When Si substituting for S in 1T-HfS2 [P-3m1] (1 in 18) is calculated with LDA, the calculated electronic gap between occupied and empty levels is 0.000 eV.
When a Zn dopant on an In site (site 2 of 2) in In2Rb4S5 [P-1, #2] (1 in 8) is calculated with DD-r²SCANH, the calculated electronic gap between occupied and empty levels is 2.345 eV, the net μ_spin per cell is 1 μ_B and the maximum site-projected spin moment is 0.404 μ_B.
We ran HSE06 on Cu2Te2O5Cl2 [P-4, #81] (remark: not the ground state) and found that its calculated electronic gap between occupied and empty levels is 3.059 eV and its maximum site-projected spin moment is 0.735 μ_B. Measurements on it find an ordered moment of 0.88 μB (single crystal, for Cu, 2 K, single-crystal neutron diffraction with polarimetry).
When a Pb dopant on a Ga site (site 1 of 2) in GaIn3As4 [Cm, #8] (1 in 6) is calculated with HISS, the calculated electronic gap between occupied and empty levels is 0.000 eV.
We ran LDA on Sn8Ge2S9Se [P1] (remark: doubtful: the k-points may have missed a band edge, or a crossing of bands) and found that its calculated electronic gap between occupied and empty levels is 0.034 eV.
We ran r²SCAN on a Cd dopant on a Ga site (site 4 of 4) in Al3Ga4InSb8 [R3m, #160] (1 in 16) and found that its calculated electronic gap between occupied and empty levels is 0.000 eV.
We ran HSE06 on an Al dopant on a vanadium site in V2MgP2O10 [C2/m, #12] (1 in 6) and found that its calculated electronic gap between occupied and empty levels is 2.539 eV, its net μ_spin per cell is 4 μ_B and its maximum site-projected spin moment is 0.793 μ_B.
When Sc4S5Se [C2/m] is calculated with N12, the calculated electronic gap between occupied and empty levels is 0.092 eV.
When neutral antisite Ga on the As sublattice (site 4 of 5) in GaIn7P3As5 [P1, #1] (32-atom cell) is calculated with r²SCAN, the calculated electronic gap between occupied and empty levels is 0.000 eV.
We ran PBEsol on a neutral missing Al atom (4-fold site) in Al2Ga5N5P2 [P1, #1] (28-atom cell) and found that its calculated electronic gap between occupied and empty levels is 0.000 eV.
When a Pb dopant on a Zn site in stannite copper zinc germanium selenide (1 in 4) is calculated with LDA, the calculated electronic gap between occupied and empty levels is 0.000 eV.
We ran LDA on Te substituting for S (site 2 of 3) in Pb2Cd6S3Se5 [Cm] (1 in 6) and found that its calculated electronic gap between occupied and empty levels is 0.000 eV.